DFT-PBEsol predicts that YZn₂Ge (P4/mmm) has a calculated band gap of 0.00 eV.
SOGGA gives LaCu₄In (Cmmm) a calculated band gap of 0.00 eV.
HSE06+D3 predicts that Mg₂H₂O₃ (P-3m1) (under uniaxial strain of -3% in the [11-20] direction) has a calculated band gap of 5.84 eV.
DFT-HSE06 predicts that ordered In₀.₂₅Ga₀.₇₅N (P-4m2) has a calculated band gap of 2.05 eV. Measurements on In0.25Ga0.75N (alloy, wurtzite, P63mc) find a band gap of 2.71 eV (film, spectroscopic ellipsometry).
LAK predicts that IrIn₂ (P4/mmm) has a calculated band gap of 0.00 eV.
DFT-HSE06 gives lanthanum indate (P6₃/mmc) (under uniaxial strain of -3% in the [11-20] direction) a calculated band gap of 3.65 eV.
RS-DDH predicts that tellurium trioxide (R-3c) (under uniaxial strain of +3% in the [0001] direction) has a calculated band gap of 2.95 eV. In experiments on unstrained TeO3 (R-3c), the optical gap is 3.1 eV (at an unstated temperature, by diffuse reflectance).
DFT-HSE06 gives AgCu₅ (Cmmm) a calculated band gap of 0.00 eV.
r2SCAN+D3(BJ)+SOC gives 1T-hafnium diselenide (-3.6% biaxial strain in (0001), no Poisson relaxation) (remark: doubtful: the gap is so narrow that the bands may be crossed or inverted) a calculated band gap of 0.04 eV. Experimentally, unstrained HfSe2 (1T octahedral layered, P-3m1) has a band gap of 1.13 eV.
DFT-PBEsol predicts that Ti₂Rh (I4/mmm) (under uniaxial strain of -3% in the [001] direction) has a calculated band gap of 0.00 eV. In the lab, unstrained Ti2Rh (phase not stated) shows a band gap of 0 eV (a metal, no gap).
DFT (LDA) gives Ca₂Ag (I4/mmm) a calculated band gap of 0.00 eV.
DFT-r2SCAN predicts that Y₂CoRu₃P₄ (C222) (+2% biaxial strain in (001), no Poisson relaxation) has a calculated band gap of 0.00 eV.